[evGW@r2SCAN] β-InSe (P63/mmc), +2% uniaxial strain along [0001], other dimensions held: theoretical smallest direct gap = 1.687 eV [experiment: unstrained InSe (P63/mmc): band gap 1.27 eV (300 K, optical absorption)]
[r2SCAN+rVV10] CuBiO₂ (P2₁/m, no. 11): theoretical smallest direct gap = 1.312 eV
[DFT-LDA] I2Br (C2), -1% uniaxial strain along [100]: theoretical smallest direct gap = 1.344 eV
[r2SCANh] Zn₂Si₂PSb₂As (C2, no. 5), +3% biaxial strain in the (001) plane: theoretical smallest direct gap = 0.928 eV
[ωB97X] NaYbSe₂ (P6₃/mmc, no. 194) (remark: 4f levels left out): theoretical smallest direct gap = 8.083 eV
[DFT (r2SCAN)] In₄AlP₂Sb₃ (C2, no. 5), +5.4% shear strain between [001] and [010]: theoretical smallest direct gap = 0.612 eV
[SCAN] Na₂TlNbO₄ (I-42m, no. 121): theoretical smallest direct gap = 3.897 eV
[hybrid DFT (HSE06)] MgSiO3 post-perovskite (Cmcm), -2% biaxial strain in the (001) plane: theoretical smallest direct gap = 7.513 eV, median energy of the optical transitions = 16.16 eV, energy relative to the unstrained cell = 11.97 meV/atom, mean in-plane stress, positive in tension = -11.91 GPa [experiment: unstrained MgSiO3 (enstatite, Pbca): band gap 8.8 eV (300 K, normal-incidence specular reflectance)]
[DFT (PBEsol)] ScBiS₃ (R3c, no. 161), -1% biaxial strain in the (0001) plane: theoretical smallest direct gap = 1.494 eV
[hybrid DFT (HSE06)] Cu₃TaS₃Te (R3m, no. 160), -2% uniaxial strain along [1-100]: theoretical smallest direct gap = 3.084 eV, hole mass (harmonic mean over directions) = 0.596 m_e, energy relative to the unstrained cell = 1.737 meV/atom, uniaxial stress, positive in tension = -1.012 GPa
[DFT (r2SCAN)] C₈H₁₆N₂O₈S₂ (P-1, no. 2), at 6 GPa: theoretical smallest direct gap = 3.251 eV
[DFT-LDA] Ba₂Bi₂O₅ (Ima2, no. 46), -4.5% biaxial strain in the (001) plane, other dimensions held: theoretical smallest direct gap = 1.259 eV
[DFT (r2SCAN)] IrTeBr (P3m1, no. 156): theoretical smallest direct gap = 1.650 eV
[DFT (PBEsol)] Cs₃Cl₂Br (P-6m2, no. 187), +0.8% uniaxial strain along [0001]: theoretical smallest direct gap = 4.425 eV
[DSH+SOC] RbKNaSb (P6₃mc, no. 186): theoretical smallest direct gap = 1.123 eV
[HSEsol] GeH3Br (Cmc21): theoretical smallest direct gap = 5.376 eV
[hybrid DFT (HSE06)] KGeP (R3m, no. 160): theoretical smallest direct gap = 1.745 eV, hole mass (harmonic mean over directions) = 0.394 m_e
[hybrid DFT (HSE06)] LaAg₅Se₄ (C2/m, no. 12): theoretical smallest direct gap = 0.577 eV
[MGGAC] alpha-quartz GeO₂ (P3₁21, no. 152): theoretical smallest direct gap = 4.839 eV [experiment: band gap 6.6 eV (hexagonal, quartz type)]
[hybrid DFT (HSE06)] Ba₂GaNbO₆ (P4/mmm, no. 123), -2.4% uniaxial strain along [100]: theoretical smallest direct gap = 2.588 eV, energy relative to the unstrained cell = 6.486 meV/atom, uniaxial stress, positive in tension = -6.761 GPa
[LDA (VWN)] Ba2MgF6 (I4/mmm): theoretical smallest direct gap = 6.805 eV
[hybrid DFT (HSE06)] ScIn3AlN5 (Imm2), +2% biaxial strain in the (001) plane: theoretical smallest direct gap = 1.614 eV, energy relative to the unstrained cell = 4.950 meV/atom, mean in-plane stress, positive in tension = 2.728 GPa
[r2SCAN0] Cu2ZnSnS4 (I-4), at 16 GPa: theoretical smallest direct gap = 2.803 eV
[hybrid DFT (HSE06)] Bi₂YS₄Cl (C2/m, no. 12): theoretical smallest direct gap = 2.827 eV
[MN12-SX] MgSc₂SiO₆ (R-3, no. 148): theoretical smallest direct gap = 6.718 eV
[hybrid DFT (HSE06)] AuRhGeS₄ (Imma, no. 74), -1.5% biaxial strain in the (100) plane: theoretical smallest direct gap = 1.506 eV, energy relative to the unstrained cell = 5.075 meV/atom, mean in-plane stress, positive in tension = -2.919 GPa
[HSE06+D3(BJ)] ordered Ti₀.₈Zr₀.₂S₂ (P-3m1, no. 164), on the lattice of Ti4ZrSe10: theoretical smallest direct gap = 1.399 eV
[hybrid DFT (HSE06)] Ca₃SnF₂ (Cmcm, no. 63), at 1.5 GPa: theoretical smallest direct gap = 1.528 eV
[LDA+SOC] SrCuSF (P4/nmm, no. 129): theoretical smallest direct gap = 1.303 eV [experiment: band gap 3.1 eV]
[DFT-LDA] AlBiS (C2/m, no. 12): theoretical smallest direct gap = 0.599 eV
[evGW@r2SCAN] rorisite (CaFCl) (P4/nmm, no. 129), +1.2% biaxial strain in the (001) plane: theoretical smallest direct gap = 10.17 eV
[r2SCAN0] AgAlO2 (P63/mmc), +6.75% shear strain between [0001] and [11-20]: theoretical smallest direct gap = 5.297 eV